Calculated properties

| Crystal | Symmetry | Case | Theory | Remark | Result | experiment |
|---|---|---|---|---|---|---|
| Sc2Nb3Si3 | Cmcm | (312) surface | DFT-r2SCAN | - | workfunction 3.85 eV | - |
| NbZn | Fd-3m | - | DFT-r2SCAN | - | E_f -0.07 eV per atom | - |
| CsGaS3 | P21/c | - | DFT-r2SCAN | - | volume per atom 29.9 Å³/atom | - |
| Ca2Ir2Ga | Immm | - | r2SCAN+rVV10 | - | elastic shear modulus 45 GPa; modulus of elasticity 117 GPa | - |
| Ti2Pd9Pb | P4/mmm | - | DFT-r2SCAN | - | D_calc 11.29 g cm⁻³; signed distance to the hull of all other phases (positive above) 0 meV/atom; cohesive energy Ec 4.64 eV per atom; electronic density of states at the Fermi level N(EF) 0.11 per eV per atom | - |
| titanium monofluoride (TiF) | Fm-3m | - | DFT-r2SCAN | - | calculated E_gap 0.00 eV | - |
| Cs8Sm7ScGe8Se32 | P1 | - | HSEsol | - | E_f -1.32 eV per atom | - |
| Bi2Sn5S8 | P-3m1 | - | HSE06+D3 | - | E_f -0.42 eV per atom | - |
| Be31CrO32 | Cm | - | DFT-r2SCAN | the magnetic order is undecided | magnetic moment per atom 0.06 Bohr magnetons per atom | - |
| Sb3Se2 | R-3m | (10-14) surface | r2SCAN+rVV10 | - | workfunction 4.76 eV | - |
| TaMo2B2 | P4/mbm | - | DFT-r2SCAN | - | E_f -0.50 eV per atom | - |
| CaZn15Be16Te32(211) surface | I-4m2 | - | DFT-r2SCAN | - | surface energy 0.51 J/m² | - |
| As4Se4 | P21/c | (010) surface | the study of adsorption in HSE06 (starting from r2SCAN+rVV10's structures) | - | HSE06 adsorption energy of CO -0.03 eV | - |
| BaSm2CoO5 | Immm | - | r2SCAN+U | - | volume per atom 14.6 Å³/atom | volume = 14.54 Å³/atom (diffraction) |
| Dy3Ag6Sn5(011) surface | Immm | - | r2SCAN+rVV10 | - | workfunction 4.30 eV | - |
| Ti3SnO8 | Cmmm | ion: Cu, by: interstitial, directions: 1 | r2SCAN (on a learned potential's structures, which DFT didn't relax again where its forces were small, with any size correction from that potential's own relaxations) | - | interstitial Cu migration barrier along the lowest-energy path 0.738 eV | - |